- K2NaScF6, (100) film, approx. thickness 12 Å, H instead of the outermost F: r2SCAN theoretical minimum vertical band gap 3.349 eV
- BaAg2SiSe2Te2 (Fmm2), (110) face, 10.9 Å thick film: HSE06 theoretical minimum vertical band gap 2.040 eV
- ordered InP0.75As0.25 (P3m1), (11-20) face, 8.4 Å thick film: HISS theoretical minimum vertical band gap 2.377 eV
- At2Br (C2), sheet, 3 layers: HSE06+D3(BJ) theoretical minimum vertical band gap 1.617 eV
- LaYS3 (P2_1/m), (110) face, 10.6 Å thick film: TASK theoretical minimum vertical band gap 2.477 eV
- ordered In0.2Ga0.6Al0.2Sb (Cm), (010) face, 8.8 Å thick film: BLYP theoretical minimum vertical band gap 0.846 eV
- ZnPSeS2 (C2/m), sheet, layer number N = 1: HSE06+D3 theoretical minimum vertical band gap 3.358 eV
- CoVO4 (C2/m): HSE06 theoretical minimum vertical band gap 3.303 eV, orientationally averaged effective hole mass (harmonic average) 2.730 m_0
- ordered Cd0.2Hg0.6Zn0.2Se (Imm2): HSE06 theoretical minimum vertical band gap 0.521 eV
- PbHfO3 (P2_1/m), (010) face, 8.6 Å thick film: LAK theoretical minimum vertical band gap 3.393 eV; vs experimental value: bulk PbHfO3 (perovskite, Pbam): band gap 3.4 eV (optical measurement)
- PoHgSe2 (C2/m), sheet, 3 monolayers: revTPSS theoretical minimum vertical band gap 0.748 eV
- HfSeTe (Cm), sheet, layer number N = 1: HISS theoretical minimum vertical band gap 0.784 eV
- InSbS2Se (P2_1/m): HSE06+D3 theoretical minimum vertical band gap 2.151 eV
- CdAlSbSe (R3m), (11-20) face, 6.5 Å thick film: HSE06 theoretical minimum vertical band gap 1.627 eV
- HfMoSb4 (Cm): rMGGAC (remark: doubtful: the gap is so narrow that the bands may be crossed or inverted) theoretical minimum vertical band gap 0.035 eV
- Ba2OsH6 (Fm-3m), (111) surface, 4.6 Å film: HSE06 theoretical minimum vertical band gap 2.314 eV